Computed values

Ni3N [P-6m2] | PET-OMat-S (machine-learned potential) | formation energy: 0.21 eV/atom; vs expt.: Ni3N (P6322): formation enthalpy 0.81 kJ/mol (298 K)
PbCdSnSe3 [P3m1, trigonal] | WC (remark: doubtful: it includes the strain energy of another functional's geometry) | formation energy: -0.48 eV/atom
BeCd4SeTe4 [Imm2] | HSE06 hybrid DFT | ρ: 5.592 g/cm3 | nearest-neighbor distance averaged over all atoms: 2.693 Å | lattice constant a: 4.395 Å | lattice constant b: 4.424 Å | unit-cell edge length c: 32.01 Å | ⟨d_NN⟩ (Be site, 4-fold coordination): 2.481 Å
Te4As3PI4 [P3m1], +1.6% uniaxial strain along [1-100] | r2SCAN+D4 | calculated E_g^dir: 1.139 eV
Pb2Zn3CdO6 [C2, monoclinic] | r2SCAN meta-GGA | volume: 13.3 Å³/atom
Cs2NaIrCl6 [Fm-3m, cubic], uniaxial strain ∥ [110]: +0.8% | r2SCAN meta-GGA (remark: without LO-TO splitting) | top zone-centre optical mode: 326 cm^-1
Ca2PCl [R-3m, rhombohedral] | PET-OMat-S (machine-learned potential) | formation energy: -1.74 eV/atom
V8Au [I4/mmm] | DFT (PBEsol) | bulk elastic modulus: 202 GPa
Mg3VRh4 [P4/mmm] | r2SCAN meta-GGA | ρ: 7.795 g/cm3 | nearest-neighbor distance averaged over all atoms: 2.625 Å | lattice constant a: 4.295 Å | unit-cell edge length c: 6.184 Å | ⟨d_NN⟩ (V site, 8-fold coordination): 2.602 Å
Zn3Y2Mn [P4/mmm, tetragonal] | DFT (PBEsol) | DOS near E_F (about ±0.4 eV): 0.818 states/eV per atom | spin polarization near the Fermi level: -18.29 % | largest normal-mode wavenumber at the simulation cell's Brillouin-zone center: 196.4 cm^-1 | maximum site-projected spin moment: 3.510 μ_B
AuCd2GaTe4 [I-42m] | HSE06 hybrid DFT | ρ: 6.375 g/cm3 | nearest-neighbor distance averaged over all atoms: 2.710 Å | lattice constant a: 6.405 Å | unit-cell edge length c: 12.72 Å | ⟨d_NN⟩ (Au site, 4-fold coordination): 2.767 Å
BiAsSe3 [R3m, rhombohedral] | sX-LDA | effective mass of electrons: 0.22 m0
PbMgCd2Zn2Se6 [Cm, monoclinic] | r2SCAN meta-GGA | static relative permittivity: 11.4
Mn2RhB2 [Cmmm, orthorhombic], under +1.5% shear between [010] and [001] | SevenNet-0 (machine-learned potential) | softest optical mode frequency at q = 0 (negative if unstable): 74.65 cm^-1
FeCr2S4 [C2/m], -2.4% biaxial strain in the (001) plane | r2SCAN meta-GGA (remark: without LO-TO splitting) | top zone-centre optical mode: 459 cm^-1; vs expt.: unstrained FeCr2S4 (cubic spinel, Fd-3m): highest zone-centre phonon 380 cm⁻¹ (single crystal, FIR reflectivity)
ZrHfPt [P4/nmm, tetragonal] | DFT (PBEsol) (remark: without LO-TO splitting) | top zone-centre optical mode: 223 cm^-1
InSbCl6 [P312] | rVV10 | bulk elastic modulus: 13 GPa
Cd4MgSe2Te3 [Imm2] | r2SCAN meta-GGA | volume: 32.3 Å³/atom
NiAs-type titanium(II) sulfide, -1.6% (10-10) biaxial strain | HISS (remark: without LO-TO splitting) | top zone-centre optical mode: 373 cm^-1
Hg3SSe2 [C2/c, monoclinic] | r2SCAN+rVV10 | effective mass of electrons: 0.27 m0
β-niobium subnitride [P-31m, trigonal] | TM | volume: 13.4 Å³/atom
rock-salt magnesium selenide, uniaxial strain ∥ [111]: -1% | r2SCAN meta-GGA | lattice constant a: 5.453 Å | ρ: 4.230 g/cm3 | nearest-neighbor distance averaged over all atoms: 2.727 Å | shortest Mg–X distance (X in the first shell): 2.727 Å | maximum distance from Mg to its first-shell neighbors: 2.727 Å | average strain perpendicular to the loading direction: 0.213 %; vs expt.: unstrained MgSe (NaCl type, Fm-3m): a = 5.451 Å; unstrained MgSe (rock salt, Fm-3m): density 4.21 g/cm³
N (elemental nitrogen) [C2/c, monoclinic], P = 8 GPa | HISS | calculated E_g^dir: 9.935 eV; vs expt.: N2 (Pa-3): optical gap 8.5 eV (film, 6 K, VUV absorption)
h-BN [P63/mmc], +1.2% uniaxial strain along [1-100] | mTASK | calculated E_g^dir: 6.687 eV; vs expt.: BN (hexagonal layered, P63/mmc): smallest direct gap 6.36 eV (film, 300 K, photocurrent excitation spectroscopy)
TaRuNiCu [I-4m2] | r2SCAN meta-GGA | ρ: 12.57 g/cm3 | nearest-neighbor distance averaged over all atoms: 2.629 Å | lattice constant a: 3.879 Å | unit-cell edge length c: 7.096 Å | ⟨d_NN⟩ (Ru site, 12-fold coordination): 2.667 Å
thortveitite (Sc2Si2O7) [C2/m] | GW (G0W0@PBE) | calculated band-gap energy: 7.26 eV
Ti2NbCoIr2Al6 [Amm2, orthorhombic] | HSE06 hybrid DFT | calculated band-gap energy: 0.00 eV
Ga7P3Bi2Sb2 [R3m, rhombohedral] | PET-OMAD-S (machine-learned potential) | formation energy: -0.10 eV/atom
Cs2CdGeS4 [I-4, tetragonal] | SCAN+rVV10 | volume: 30.0 Å³/atom
AgCuAl2S2Te2 [C2, monoclinic] | DFT (PBEsol) | softest optical mode frequency at q = 0 (negative if unstable): 30.30 cm^-1
Ti2GaN [R3m] | PBEsol+SOC | DOS near E_F (about ±0.2 eV): 0.466 states/eV per atom | Fermi velocity averaged over the Fermi surface: 3.348 10⁵ m/s
Cr8Al3C [P422, tetragonal] | rSCAN (remark: doubtful: it includes the strain energy of another functional's geometry) | formation energy: 0.46 eV/atom